DFT results

| crystal | space group | case | method | remark | result | measured |
|---|---|---|---|---|---|---|
| Pb2ZnSSe2 | P3m1 | - | r²SCAN | - | electron effective mass 0.84 m_0 | - |
| Zr2SnS5Se | P3m1 | - | rVV10 | - | bulk modulus K 38 GPa | - |
| AuIn2 | Fm-3m | - | HSE12 | - | V/N 23.6 Å3/atom | volume = 22.91 Å³/atom (diffraction) |
| CaScAs | P4/nmm | - | LAK | - | calculated bandgap 0.00 eV | - |
| LaAg4Ga2 | I4/mmm | - | PET-OMat-S (machine-learned potential) | without LO-TO splitting | highest phonon wavenumber at q = 0 (without LO–TO splitting) 185 cm^-1 | - |
| CaMoAsO6 | P312 | - | vdW-DF2 | - | net magnetization 0.00 μB/atom | - |
| Sb2Se2Te | R-3m | - | LDA | - | V/N 27.3 Å3/atom | Sb2Se2Te (R3m): volume = 28.79 Å³/atom (diffraction) |
| Zr2GaS4 | P2/m | - | SG4 | - | density of states within about 0.2 eV of the Fermi energy 0.310 states/eV per atom | - |
| MnPt7 | Fm-3m | - | r²SCAN | not the ground state | V/N 15.2 Å3/atom | - |
| Ta2NiAl3 | P63/mmc | external pressure of 10 GPa | r²SCAN | - | bulk resistivity at room temperature 14.4 uOhm cm | - |
| La6ZnGaIn4 | I4/mmm | - | r²SCAN+D3(BJ)+SOC | - | formation enthalpy -0.60 eV atom⁻¹ | - |
| rock-salt CdS | Fm-3m | - | evGW@r²SCAN | - | calculated bandgap 1.37 eV | CdS (P63mc): band gap = 2.42 eV (bulk) |
| Na4BaBi2 | R-3m | - | SG4 | - | G_VRH 13.45 GPa; Young's modulus (Voigt–Reuss–Hill average) 33.28 GPa; C11 46.41 GPa; C12 11.80 GPa; C13 11.08 GPa; C33 32.06 GPa | - |
| W5Ag | Cmmm | - | HISS | - | V/N 16.0 Å3/atom | - |
| TaNbCo4B4 | Cmmm | - | r²SCAN-L | - | formation enthalpy -0.50 eV atom⁻¹ | - |
| Lu2CrAuC | P4/mmm | at 4 GPa | r²SCAN | without LO-TO splitting | highest phonon wavenumber at q = 0 (without LO–TO splitting) 714 cm^-1 | - |
| In4GaAs3Sb2 | R3m | at 1.5 GPa | HSE06 | - | calculated bandgap 0.00 eV | - |
| Ba2AuIn3 | Cm | - | HISS+SOC | - | density of states within about 0.2 eV of the Fermi energy 0.551 states/eV per atom | - |
| sulvanite-type Cu3NbTe4 | - | - | r²SCAN+SOC | - | calculated bandgap 1.04 eV | - |
| stannite Cu2ZnSiTe4 | I-42m | -2.4% biaxial strain in the (100) plane | LDA | doubtful: the gap is so narrow that the bands may be crossed or inverted | calculated E_g^dir 0.136 eV | unstrained Cu2ZnSiTe4 (tetragonal, I-42m): band gap = 1.47 eV |
| Ti2Cr | Cmcm | -1.2% uniaxial deformation along [010] | r²SCAN | - | lattice parameter along the a axis 3.079 Å; unit cell dimension b 12.67 Å; c lattice constant 4.613 Å; crystallographic density D_x 5.453 g cm⁻³; nearest-neighbor distance averaged over all atoms 2.442 Å; shortest center-to-vertex distance in the Ti coordination polyhedron 2.437 Å | - |
| lanthanum orthoantimonate | I41/a | - | rMS-RPBEl | doubtful | hole eff. mass (directional harmonic avg.) 1.482 m_0 | - |
| Zr2NiIn | P4/mmm | - | HSE06 | without LO-TO splitting | highest phonon wavenumber at q = 0 (without LO–TO splitting) 179 cm^-1 | - |
| W3Te4 | P63/m | - | PET-MAD-S 1.6 (machine-learned potential) | - | formation enthalpy 0.22 eV atom⁻¹ | - |